Formula & Space group & Case & expt. & Functional & Remark & Result \\
\hline
Ni6CuIn5 intermetallic & No. 25 & - & - & DFT (PBEsol) & - & lattice parameter a 4.227 angstrom; lattice constant b 5.144 angstrom; unit-cell edge length c 8.897 angstrom; crystallographic density Dx 8.496 g cm⁻³; ⟨dNN⟩ 2.522 angstrom; average distance d_avg from In to the 6 nearest atoms 2.589 angstrom \\
Mg3Cd3SeS5 & No. 157 & - & - & MACE-MPA-0 (machine-learned potential) & - & Hill shear modulus 14.53 GPa; Young's modulus E in the Hill approximation 39.62 GPa; frequency of the highest optical mode at Γ in the computed cell 295.2 cm^-1; excess enthalpy over a mechanical mixture of P3m1 MgCdS2 and P3m1 MgCdSe2 2.446 meV atom⁻¹; Poisson's ratio from the Hill-averaged bulk and shear moduli 0.364; polycrystalline longitudinal sound velocity 4.375 km s⁻¹ \\
Bi2Sb2S3Te3 & - & 2D slab & - & r2SCAN meta-GGA & doubtful & EA 5.09 eV \\
WMoGe2Si2 & No. 65 & Al_Ge center, 1 in 12 & - & DFT (PBE) & - & energy of substitution -0.63 eV \\
AgSbS2 & C2/c & - & AgSbS2 (phase not stated): formation enthalpy -103 kJ/mol, or -0.267 eV/atom (298 K, EMF) & DFT (PBEsol) & - & formation enthalpy -0.19 eV atom⁻¹ \\
Si2CGe & I-42d & - & - & LAK & - & calculated lowest direct band-gap energy E_dir 1.056 eV \\
rhombohedral Bi & No. 166 & (11-20) surface, 9.2 Å film & Bi (phase not stated): mean surface energy 0.55 J/m² (523 K, approximate value) & MACE-MPA-0 (machine-learned potential) & - & surface formation energy 0.26 J/m2 \\
Pb3CdSe2Te2 & No. 166 & neutral Se_Pb center (next to 6 Se), 32-atom cell & - & DFT (PBEsol) & - & average nearest-neighbor outward relaxation at the defect site -0.144 angstrom; maximum atomic displacement in the host lattice 0.383 angstrom \\
TaNbCo4 & F-43m & Mn substituting for Co, 1 in 16 & - & PET-OMat-S (machine-learned potential) & - & energy of substitution -0.07 eV \\
molybdenum cobalt sulfide (Mo2CoS4) & No. 12 & (100) surface, 5.6 Å film & - & RPBE & - & average DOS within approximately ±0.2 eV of the Fermi level 0.914 states/eV per atom \\
nickel silicide (NiSi2) & No. 225 & neutral Si_Ni center, 24-atom cell, Ni-rich & - & DFT (PBEsol) & - & formation energy 3.68 eV \\
strontium boride (SrB6) & No. 221 & - & band gap 1.15 eV (cubic hexaboride, single crystal, ARPES) & HSE03 & - & calculated lowest direct band-gap energy E_dir 0.240 eV \\
geikielite (MgTiO3) & No. 148 & - & volume 10.25 Å³/atom (diffraction) & r²SCAN+rVV10 & - & average volume per atom 10.2 A^3/atom \\
xenotime YPO4 & No. 141 & (110) surface, 7.3 Å film & - & r2SCAN meta-GGA & - & EA 2.31 eV \\
MgZnSiO4 & No. 74 & - & - & AM05 & - & directionally averaged hole effective mass (harmonic mean) 1.134 m0 \\
3R-MoS2 & R3m & sheet, 3 layers & - & PBE+D3(BJ) & - & ⟨dNN⟩ 2.401 angstrom; out-of-plane distance between the outermost atoms 15.16 angstrom; avg. interlayer spacing 6.014 angstrom \\
GeCSi6 & No. 146 & - & - & RPBE & doubtful: the reference from which the result counts may be unsound & excess enthalpy over a mechanical mixture of R-3 GeSi3 and R-3 CSi3 137.1 meV atom⁻¹ \\
zinc-blende InP & F-43m & - & volume 25.03 Å³/atom (diffraction) & r2SCAN meta-GGA & - & average volume per atom 25.7 A^3/atom \\
TaMo3N4 & P-6m2 & neutral Mo-on-Ta antisite, 32-atom cell & - & DFT (PBEsol) & - & average DOS within approximately ±0.4 eV of the Fermi level 0.364 states/eV per atom \\
magnesium cadmium telluride (MgCd4Te5) & No. 44 & (100) surface, 4.7 Å film & - & DFT (PBE) & - & VBM depth below vacuum 5.51 eV \\
FeBC & No. 186 & (10-10) surface, 9.4 Å film & - & DFT (PBE) & - & ⟨dNN⟩ 1.742 angstrom; slab thickness between the outermost nuclei 8.632 angstrom; minimum distance between any two atoms 1.504 angstrom \\
CaSb2 & Cmcm & (100) surface, 11.4 Å film & - & DFT-LDA & - & E_vac − EF 3.90 eV \\
gallium aluminum arsenide (Ga5Al3As8) & No. 156 & - & - & r2SCAN meta-GGA & - & lattice parameter a 3.999 angstrom; unit-cell edge length c 26.35 angstrom \\
SiSSe & - & As_Se center in a sheet, 1 in 12 & - & DFT (PBE) & doubtful: it includes the strain energy of another functional's geometry & energy of substitution 1.80 eV \\
SnSiC2 & No. 156 & Ga_Si center (site 4 of 4), 25% Ga & - & DFT (PBE) & - & lattice parameter a 3.370 angstrom; unit-cell edge length c 22.37 angstrom; mean dopant-site bond length (CN = 4) 2.081 angstrom; relative change in volume per atom 2.834 % \\
In5P4As & No. 160 & S_P center (site 1 of 4), 8.33% S & - & DFT (PBE) & - & calculated energy gap between occupied and unoccupied states 0.000 eV \\
zincblende CdTe & No. 216 & P_Te center, 1 in 16 & undoped CdTe (F-43m): band gap 1.5 eV (bulk) & DFT (PBEsol) & - & calculated max. energy gap near EF 0.588 eV; calculated energy gap between occupied and unoccupied states 0.000 eV \\
BaScO2F & No. 123 & - & - & SevenNet-l3i5 (machine-learned potential) & - & elastic stiffness coefficient c44 57.59 GPa; Poisson's ratio from the Hill-averaged bulk and shear moduli 0.246; polycrystalline longitudinal sound velocity 6.305 km s⁻¹; shear sound speed (polycrystalline) 3.658 km s⁻¹; Debye temperature (elastic) 491.5 K \\
zinc-blende SiGe & F-43m & (110) surface, 17.8 Å film, hydrogen-capped & - & r²SCANh & - & calculated lowest direct band-gap energy E_dir 1.562 eV \\
InGaSSe & R3m & sheet, 3 layers & - & r2SCAN meta-GGA & doubtful & VBM depth below vacuum 5.30 eV \\
WMo & Imma & (001) surface, 8.9 Å film & - & LDA (VWN) & - & average DOS within approximately ±0.2 eV of the Fermi level 0.868 states/eV per atom \\
WGeSi & C2/m & (001) surface, 6.0 Å film & - & DFT (PBE) & - & average DOS within approximately ±0.2 eV of the Fermi level 0.637 states/eV per atom \\